DFT results

RbAu2As in Pnma by r2SCAN meta-GGA => formation energy -0.4 eV per atom
SbBr3Cl6 in C2 by r2SCAN+D4 => formation energy -0.5 eV per atom
Sb3O7(OH) in P1 by DFT-LDA => formation energy -1.5 eV per atom
lithium cesium tungstate in P2/c by r2SCAN meta-GGA => formation energy -2.3 eV per atom
Ba2Cd in I4/mmm by r2SCAN meta-GGA => formation energy -0.3 eV per atom
ferric fluoride in Cmmm by r2SCAN meta-GGA => formation energy -2.6 eV per atom [experiment: FeF3 (D0_12, R-3c): formation enthalpy = -1041.8 kJ/mol (298 K)]
MnGaF5 in C2/c by r2SCAN+U+rVV10 => formation energy -2.9 eV per atom
MnRh3Si2 in P21/m by r2SCAN meta-GGA => formation energy -0.8 eV per atom
RbBaGdH6 in Imm2 by r2SCAN meta-GGA => formation energy -0.5 eV per atom
Na2BiSb in P21/c by r2SCAN+rVV10 => formation energy -0.4 eV per atom
TaNbN2 in I-42m by DFT (PBEsol) => formation energy -1.2 eV per atom
Li4Co3O7 in Cm by r2SCAN+U => formation energy -1.6 eV per atom
double perovskite calcium magnesium tungstate by r2SCAN meta-GGA => formation energy -3.0 eV per atom
Y2Hg in Pnma by r2SCAN meta-GGA => formation energy -0.5 eV per atom
Li5Mn3P4 in Pban by r2SCAN meta-GGA => formation energy -0.7 eV per atom
plumbous bromide in P4/nmm by r2SCAN+rVV10 => formation energy -1.0 eV per atom [experiment: PbBr2 (Pnma): formation enthalpy = -278.7 kJ/mol, or -0.9628 eV/atom (standard enthalpy quoted from a thermochemical table)]
RuSi4P4 in P1 by r2SCAN meta-GGA => formation energy -0.2 eV per atom
SrLa2Fe2O7 in P42/mnm by r2SCAN+U => formation energy -2.9 eV per atom
KCu2NbS4 in P-42m by HSEsol => formation energy -0.9 eV per atom
Sr2MgPt3 in R-3m by DFT (PBE) => formation energy -0.8 eV per atom
CsLuZn3Se5 in R3m by r2SCAN meta-GGA => formation energy -1.3 eV per atom
AgFeS2 in P1 by r2SCAN meta-GGA => formation energy -0.4 eV per atom
TlCrO2 in R-3m by r2SCAN meta-GGA => formation energy -1.7 eV per atom
HClO in P212121 by rev-vdW-DF2 => formation energy -0.5 eV per atom